Computed values

Au2 Hg1 N1 (P4/mmm, #123)
functional: DFT (LDA)
DOS at E_F: 0.218 states/eV per atom
average Fermi velocity: 5.788 10⁵ m/s

WMo5N6 (C2/m)
functional: DFT-PBEsol
lattice parameter along the a axis: 14.71 angstrom
unit-cell parameter b: 2.831 angstrom
c-axis length: 5.665 angstrom
ρ: 10.53 g/cm^3
average nearest-neighbour interatomic distance: 2.155 angstrom
angle β between the conventional lattice vectors a and c: 90.01 °

O3 Pb1 Ru1 (R3m, #160), in the PbZrO3 lattice
functional: DFT-PBE
remark: doubtful
N(E) within ~0.2 eV of E_F: 0.528 states/eV per atom
spin polarization ratio near the Fermi energy: -51.02 %

O4 Si1 Sn1 (Cmmm, #65)
functional: vdW-DF-cx
average volume per atom: 10.2 Å³ per atom

MgSiO3 (C2/m)
functional: DFT-PBEsol
average volume per atom: 10.1 Å³ per atom
observed: MgSiO3 (Pbca): volume = 10.40 Å³/atom (diffraction)

K2NiF4-type barium orthostannate, biaxially strained by -1.5% in the (110) plane
functional: DFT-PBEsol
static relative permittivity: 19.0

Al1 As1 Ga1 Sb1 (P3m1, #156)
functional: DFT-PBE
E_f: -0.25 eV/atom

Bi1 Fe1 La1 O6 Sc1 (R3, #146)
functional: BLYP
largest atomic spin magnetic moment: 3.886 μB

cubic hafnium dioxide
functional: SCAN
average volume per atom: 10.5 Å³ per atom
observed: volume = 11.15 Å³/atom (diffraction)

Mo1 S2 Se2 Sn1 (P-6m2, #187), biaxially strained by +3% in the (0001) plane
functional: DFT (LDA)
average volume per atom: 20.9 Å³ per atom

Pb1 Si5 (P3m1, #156)
functional: MACE-MPA-0 (machine-learned potential)
remark: without LO-TO splitting
top zone-centre optical mode: 421 cm^-1

Co1 Fe1 Ni2 (P4mm, #99)
functional: MACE-MPA-0 (machine-learned potential)
E_f: -0.02 eV/atom